DFT results

At the DFT (PBEsol) level, MoCu₄ in I4/mmm shows a volume of 12 Å³/atom.

According to PBEsol+D3(BJ), CdHgS₂ in R3m has a volume of 25 Å³/atom.

At the r²SCAN+rVV10 level, 2H-MoTe2 in P63/mmc (-1.5% uniaxial strain along [1-100]) shows a volume of 25 Å³/atom. Measurements on unstrained MoTe2 (P63/mmc) find a volume of 24.96 Å³/atom (diffraction).

According to HISS, AlGa₃P₃As in R3m has a volume of 21 Å³/atom.

According to DFT (r2SCAN), Ti₂Pt₂Ni₂InAl in P4̄m2 (+0.5% uniaxial deformation along [001]) has a volume of 15 Å³/atom.

According to vdW-DF, RbLiI₂ in Immm has a volume of 41 Å³/atom.

At the hybrid DFT (HSE06) level, Sr₂ScNbO₆ in R3̄ shows a volume of 13 Å³/atom.

At the DFT (PBEsol) level, Sc₃Hf₂ZrP₆ in C2/m shows a volume of 18 Å³/atom.

According to DFT (PBEsol), Ba3O2Te in P-3m1 has a volume of 26 Å³/atom.

According to DFT (r2SCAN), TiSi₂C₃ in P3m1 (10 GPa) has a volume of 11 Å³/atom.

At the AM05 level, Ba₂Al₄Si₃Ge in P4̄m2 shows a volume of 22 Å³/atom.

According to DFT (PBEsol), In₄BiSb₃ in P4̄3m has a volume of 35 Å³/atom.